Computed values

In experiments on EuTiO3 (Pm-3m), a = 3.904 Å (cubic perovskite).
Task: estimate the BEEF-vdW result for perovskite europium titanate in Pm3̄m.
Answer: length of lattice vector a 3.943 angstrom

When Cs2AgSbCl6 (Fm-3m) is measured, a = 10.701 Å (powder X-ray diffraction).
Q: What does vdW-DF-cx give for cesium silver antimony chloride double perovskite in Fm3̄m?
A: The length of lattice vector a is 10.612 angstrom.

Experiment gives ZnY2BaO5 (Pnma) a = 12.337, b = 5.709, c = 7.07 Å (powder X-ray Rietveld refinement, on the paper's own axes).
Task: estimate the PBE+D3 result for ZnY₂BaO₅ in Pnma.
Answer: length of lattice vector a 12.320 angstrom, unit cell dimension b 5.707 angstrom and unit-cell parameter c 7.074 angstrom

In the lab, BaB6 (Pm-3m) shows a = 4.28 Å (CaB6 type, X-ray diffraction).
Task: estimate the PBE result for barium hexaboride (BaB₆) in Pm3̄m.
Answer: length of lattice vector a 4.266 angstrom